Simulation summary

TiZrSe4 in Imma, no. 74 was studied in DFT-PBEsol, where its calculated band gap equals 0.00 eV. As measured, PtAs2 (Pa-3) has a volume of 17.70 Å³/atom (diffraction). Within DFT-PBEsol, sperrylite (PtAs2) is found to have a V/N of 17.8 Å³ per atom. YSc2Ga2N5 in Immm, no. 71 was studied in rev-vdW-DF2, where its directionally averaged hole effective mass (harmonic mean) equals 0.410 m₀. CsAu3O2 in P-3m1 was studied in DFT-PBE, where its ρ equals 7.230 g/cm3, its ⟨dNN⟩ equals 2.355 Å, its unit-cell parameter a equals 6.177 Å and its average nearest-neighbor distance at the 2-coordinate Au site equals 2.042 Å. Within HSE06@PBE, NaH6TeO6F in R3, no. 146 is found to have a calculated direct band gap of 5.688 eV. Within vdW-DF-cx, PbGe in F-43m, no. 216 (lattice fixed to that of SnGe) is found to have a calculated band gap of 0.00 eV. As measured, BN (cubic, F-43m) has a shear modulus of 409 GPa. As measured, BN (phase not stated) has a Young's modulus of 83 GPa (ceramic, hot pressed, about 5% porosity). r-BN was studied in rev-vdW-DF2, where its VRH shear modulus G equals 96.96 GPa, its isotropic Young's modulus in the Voigt–Reuss–Hill (VRH) scheme equals 236.3 GPa, its c11 equals 891.7 GPa, its c12 equals 198.5 GPa and its c13 equals -0.39 GPa. As measured, Sr2CuO3 (Immm) has a volume of 14.54 Å³/atom (diffraction). Within DFT-r2SCAN, Sr2CuO3 in Immm, no. 71 is found to have a V/N of 14.6 Å³ per atom. InAlO3 in Pm-3m, no. 221 (at 6 gigapascals) was studied in DFT-PBEsol, where its unit-cell parameter a equals 3.642 Å, its ρ equals 6.522 g/cm3, its ⟨dNN⟩ equals 1.972 Å, its shortest O–X distance (X in the first shell) equals 1.821 Å, its longest O–neighbour distance in the first coordination sphere equals 1.821 Å and its volumetric strain equals -2.828 %. Within DFT-PBE, LaYAl2O6 in P4/mmm is found to have a unit-cell parameter a of 3.768 Å, a c-axis length of 7.534 Å, a ρ of 5.865 g/cm3 and a ⟨dNN⟩ of 2.028 Å. MgZn4O5 in Cm (-3.6% biaxial strain in the (100) plane, other dimensions held) was studied in rigid-ion Morse (force field), where its energy relative to the unstrained structure equals 33.92 meV/atom and its avg. in-plane stress (+ = tension) equals -13.92 GPa. Within DFT-PBE, 3C-SiC in F-43m, no. 216 is found to have a ΔE relative to R3m of 0.51 meV/atom. Within DFT-PBE, ZnSnN2 in P-4m2, no. 115 is found to have a unit-cell parameter a of 3.416 Å, a c-axis length of 4.769 Å, a ρ of 6.328 g/cm3 and a ⟨dNN⟩ of 2.076 Å. Within DFT-HSE06, ScNbPb2F6 in Amm2, no. 38 is found to have a calculated band gap of 0.00 eV. BaCuBi in P63/mmc (at 1 GPa) was studied in DFT-r2SCAN, where its DOS within ~0.2 eV of EF equals 0.081 states/eV per atom. Mg2InAl3O8 in Cm (-1.6% biaxial strain in the (100) plane) was studied in DFT-PBEsol, where its me* equals 0.33 m₀. When ZnTe (F-43m) is measured, the shear modulus is 23.5 GPa, the Young's modulus is 61 GPa (literature aggregate value), the C11 is 71.3 GPa (300 K), the C12 is 40.7 GPa (cubic) and the C44 is 31.3 GPa (298 K). zinc blende ZnTe was studied in DFT (LDA), where its VRH shear modulus G equals 26.85 GPa, its isotropic Young's modulus in the Voigt–Reuss–Hill (VRH) scheme equals 69.47 GPa, its c11 equals 79.28 GPa, its c12 equals 44.57 GPa and its c44 equals 35.98 GPa. Nb2AsP in Cc, no. 9 ((001) biaxial strain, ε = -0.8%) was studied in MACE-MPA-0 (machine-learned potential), where its energy relative to the unstrained structure equals 2.533 meV/atom and its avg. in-plane stress (+ = tension) equals -3.137 GPa. Ru3Pt in P-6m2, no. 187 was studied in DFT-PBEsol, where its V/N equals 13.7 Å³ per atom. An atomically thin sheet of WMoO6 (+2% equibiaxial in-plane strain) was studied in DFT-PBEsol (remark: doubtful), where its workfunction equals 8.43 eV. Nb2CSn MAX phase in P63/mmc was studied in LDA (VWN), where its DOS within ~0.2 eV of EF equals 0.441 states/eV per atom. Within PBE+U, delafossite ScCuO2 in R-3m, no. 166 (+1.5% shear deformation between [11-20] and [1-100]) (remark: doubtful) is found to have a directionally averaged hole effective mass (harmonic mean) of 1.066 m₀. TaWSe2S2 in P3m1, no. 156 was studied in r2SCAN+rVV10, where its DOS within ~0.2 eV of EF equals 0.409 states/eV per atom. Within DFT-PBE, Li2TaNbO6 in R3, no. 146 (-0.8% strain applied along the [0001] axis) is found to have a directionally averaged hole effective mass (harmonic mean) of 1.998 m₀, an energy relative to the unstrained structure of 0.503 meV/atom and a uniaxial tensile stress (negative in compression) of -1.613 GPa.